Formula; Symmetry; System; Theory; Result; experiment
Nb4PdCo2Se12(2 0 -1) surface; C2/m, No. 12; no spin; r2SCAN+rVV10; surface energy 0.19 J/m²; -
LaNi2Cu3; P6/mmm; -; r²SCAN; volume 14.7 Å³ per atom; -
TaHfN2(1 1 0) surface; P4/mmm, No. 123; -; r2SCAN+rVV10; surface energy 1.72 J/m²; -
Y2CdGe2; Cmmm; -; r²SCAN; "shear modulus 44.7 GPa; Young's modulus 110 GPa"; -
ordered In0.75Al0.25P; P-43m, No. 215; -; an optimally tuned hybrid with spin-orbit coupling; calculated band gap 2.06 eV; In0.75Al0.25P (alloy, P63mc): band gap 2.05 eV (nanostructure, 300 K, cathodoluminescence)
In4NiCa; Cmcm, No. 63; -; r²SCAN; "density 6.90 g/cm³; energy above competing phases 14 meV/atom; cohesive energy 3.10 eV/atom; states at Fermi level 0.34 per eV per atom"; -
ordered Ga0.5Al1.5O3; P-1, No. 2; -; r²SCAN; "shear modulus 104 GPa; Young's modulus 266 GPa"; -
anti-bixbyite zinc nitride; -; S interstitial (S_{i}); r²SCAN; "binding energy of one added S atom -1.45 eV; volume that one added S atom takes up 17.1 Å³; change of the cell's net moment with one S atom added 0.00 μB"; -
SnAl2Te; I-42d, No. 122; -; r2SCAN+rVV10; "shear modulus 26 GPa; Young's modulus 66 GPa"; -
AlMgSc3; Cmcm, No. 63; -; r²SCAN; net magnetic moment 0.20 μB per atom; -
Ba6Pt2Zn; P-31m; (2-1-12) surface; r²SCAN; work function 2.33 eV; -
monoclinic fergusonite lutetium niobate; -; Cu interstitial (Cu_{i}); r2SCAN, against HSE06's band edges; "defect's donor level, below the conduction-band bottom 0.89 eV; defect's deepest level, from the nearer band edge 2.28 eV"; -